[DFT (LDA)] ScAlCO (space group P6_3mc), -1.6% uniaxial strain along [1-100]: theoretical lowest direct band-gap energy E_dir = 2.169 eV
[DFT-PBEsol] ordered Sc0.5In0.5N (space group P-4m2): theoretical lowest direct band-gap energy E_dir = 1.930 eV
[DFT-PBEsol] Ag2ZnSiS4 (space group I-4), +0.8% uniaxial strain along [110]: theoretical lowest direct band-gap energy E_dir = 1.659 eV; vs experiment: unstrained Ag2ZnSiS4 (Pc): optical gap = 3.28 eV (at an unstated temperature, by diffuse reflectance spectroscopy)
[TASK] chalcopyrite ZnSnAs2 (space group I-42d), -2.4% uniaxial strain along [001]: theoretical lowest direct band-gap energy E_dir = 0.747 eV; vs experiment: unstrained ZnSnAs2 (I-42d): band gap = 0.7 eV (polycrystal, thermal gap from Arrhenius slope of high-temperature conductivity)
[hybrid DFT (HSE06)] SnPb4Se2Te3 (space group R3m): theoretical lowest direct band-gap energy E_dir = 0.713 eV
[DFT-PBEsol] K2MgH3F (space group Immm), +2% biaxial strain in the (001) plane, other dimensions held: theoretical lowest direct band-gap energy E_dir = 3.711 eV
[r2SCAN+rVV10] Hf3SnO8 (space group C2/m): theoretical lowest direct band-gap energy E_dir = 3.402 eV
[DFT-PBEsol] Ga5PAs4 (space group I-4m2), -0.8% biaxial strain in the (001) plane: theoretical lowest direct band-gap energy E_dir = 0.701 eV; vs experiment: unstrained Ga5PAs4 (alloy, F-43m): band gap = 1.62 eV (300 K)
[r2SCAN+rVV10] ordered Sn0.4Ge0.6Se0.2Te0.8 (space group R3m): theoretical lowest direct band-gap energy E_dir = 0.567 eV
[HSE03] B4N2PAs (space group P3m1) (remark: doubtful): theoretical lowest direct band-gap energy E_dir = 0.418 eV
[vdW-DF-cx] Te2O3F2 (space group P-1): theoretical lowest direct band-gap energy E_dir = 3.561 eV
[HISS] Mg2PbSiAs4 (space group I-4): theoretical lowest direct band-gap energy E_dir = 1.711 eV
[hybrid DFT (HSE06)] Cu2CdSiSSe3 (space group Cm): theoretical lowest direct band-gap energy E_dir = 1.689 eV
[r2SCAN+D3(BJ)] N (space group C2/c), -2% uniaxial strain along [001]: theoretical lowest direct band-gap energy E_dir = 8.145 eV; vs experiment: N2 (Pa-3): optical gap = 8.5 eV (film, 6 K, VUV absorption)
[HSE06+D3(BJ)] ordered Bi2Te1.5S1.5 (space group Pmn2_1), +0.75% shear strain between [010] and [100]: theoretical lowest direct band-gap energy E_dir = 1.254 eV; vs experiment: unstrained Bi2Te1.5S1.5 (alloy, R-3m): band gap = 0.2 eV (ARPES at 10-80 K)
[DFT-PBEsol] Lu4S3O4 (space group Amm2), on the lattice of Y4S3O4: theoretical lowest direct band-gap energy E_dir = 1.759 eV
[LC-ωPBE] Ca2Ge (space group Fm-3m): theoretical lowest direct band-gap energy E_dir = 5.090 eV
[MS1] TiSi2O6 (space group P-31m): theoretical lowest direct band-gap energy E_dir = 2.905 eV
[hybrid DFT (HSE06)] Rb3CuI2 (space group Immm), +1.5% biaxial strain in the (001) plane: theoretical lowest direct band-gap energy E_dir = 2.742 eV, strain-induced change in total energy = 1.077 meV/atom, mean biaxial stress (tension positive) = 0.222 GPa
[DFT (LDA)] P (space group R-3m): theoretical lowest direct band-gap energy E_dir = 2.959 eV; vs experiment: P (orthorhombic layered black phosphorus, Cmce): band gap = 0.3 eV (electrical measurements)
[hybrid DFT (HSE06)] Rb2KIrF6 (space group Fm-3m): theoretical lowest direct band-gap energy E_dir = 4.716 eV
[DFT (r2SCAN)] Al2CS (space group P-4m2), at 6 GPa: theoretical lowest direct band-gap energy E_dir = 1.791 eV
[hybrid DFT (HSE06)] K2AuH (space group R-3m): theoretical lowest direct band-gap energy E_dir = 2.879 eV
[hybrid DFT (HSE06)] alpha-SnS (space group Pnma), -3.6% biaxial strain in the (010) plane: theoretical lowest direct band-gap energy E_dir = 1.450 eV; vs experiment: unstrained SnS (orthorhombic, Pnma): smallest direct gap = 1.3 eV
[DD-PBE0] AuAlS2 (space group P2/c): theoretical lowest direct band-gap energy E_dir = 2.118 eV
[SCAN0] LuBiO3 (space group R-3), on the lattice of LaBiO3: theoretical lowest direct band-gap energy E_dir = 5.246 eV
[hybrid DFT (HSE06)] HfZr2TiO8 (space group P-42m): theoretical lowest direct band-gap energy E_dir = 5.173 eV
[hybrid DFT (HSE06)] Zn3BiClI2 (space group Pm): theoretical lowest direct band-gap energy E_dir = 0.805 eV, hole effective mass (harmonic mean over directions) = 0.174 m_e
[HISS] LiICl (space group P1): theoretical lowest direct band-gap energy E_dir = 3.148 eV
[DFT (r2SCAN)] KYS2 (space group P-3m1): theoretical lowest direct band-gap energy E_dir = 3.454 eV
[mTASK] ordered Mg0.25Zn0.75O (space group P-43m), -4.5% uniaxial strain along [001]: theoretical lowest direct band-gap energy E_dir = 2.782 eV; vs experiment: Mg0.25Zn0.75O (alloy, P63mc): band gap = 3.83 eV (film, optical absorption)
[DD-r2SCANH] Li2HfCl6 (space group P-31m): theoretical lowest direct band-gap energy E_dir = 7.445 eV